Calculated properties

crystal	space group	system	theory	remark	result	expt.
manganese sulfide	Cmc21	-	GGA-PBEsol	-	lattice parameter a 3.818 Å; unit-cell parameter b 6.421 Å; c 6.322 Å; volumetric mass density 3.729 g cm⁻³; average nearest-neighbour interatomic distance 2.316 Å	MnS (NaCl type, Fm-3m): density 3.95 g/cm³
ordered W0.5Mo0.5S2	-	atomically thin sheet	GGA-PBEsol	-	average nearest-neighbour interatomic distance 2.401 Å; out-of-plane distance between the outermost atoms 3.461 Å; lattice parameter a 3.145 Å; unit-cell parameter b 5.658 Å; average distance from the S site to its 3 nearest neighbors 2.426 Å	-
Ni3N4	Fd-3m	on the lattice of Ni3O4	GGA-PBEsol	-	average nearest-neighbour interatomic distance 1.873 Å; average distance from the N site to its 4 nearest neighbors 1.916 Å	-
ordered Sn0.5Si0.5C	R3m	-	LAK	-	mh* (harmonic average over directions) 0.409 m₀	-
Ta3Nb3C2N4	Pm	-1.5% biaxial strain in the (010) plane, other dimensions held	GGA-PBE	-	average nearest-neighbour interatomic distance 2.080 Å; minimum first-shell distance around Ta 2.024 Å; maximum first-shell bond length around tantalum 2.176 Å	-
Al4TeSe2S	P3m1	+1.5% shear strain between [1-100] and [0001]	PBE+D3(BJ)	-	average nearest-neighbour interatomic distance 2.471 Å; minimum first-shell distance around Se 2.463 Å; maximum first-shell bond length around selenium 2.465 Å	-
Hg4S2SeTe	R3m	-	GGA-PBE	-	volumetric mass density 7.353 g cm⁻³; average nearest-neighbour interatomic distance 2.653 Å; lattice parameter a 4.402 Å; c 43.33 Å; average distance from the Hg site to its 4 nearest neighbors 2.704 Å	-
RhCoAl2	P4/mmm	-0.75% uniaxial strain along [100]	SCAN	-	average DOS within approximately ±0.2 eV of the Fermi level 0.331 states/eV per atom; average vF 3.745 10⁵ m/s	-
ordered AlP0.25As0.75	P-43m	-1% uniaxial strain along [001]	GGA-PBEsol	-	wavenumber of the lowest-lying optical phonon at the Brillouin zone centre (negative if imaginary) 93.37 cm^-1	-
HfNi2Si2	I4/mmm	at 3 GPa	GGA-PBE	-	volume per atom 13.4 Å³/atom	-
HgMg2Se3	P-3m1	-	SCAN	doubtful: it includes the strain energy of another functional's geometry	formation energy -0.92 eV per atom	-
A7 antimony	-	+1.2% biaxial strain in the (0001) plane	PBE+D3	without LO-TO splitting	ω_max(Γ) 142 cm^-1	Sb (R-3m): highest zone-centre phonon 150 cm⁻¹ (at room temperature, by Raman spectroscopy, on crystalline antimony of 99.999% purity)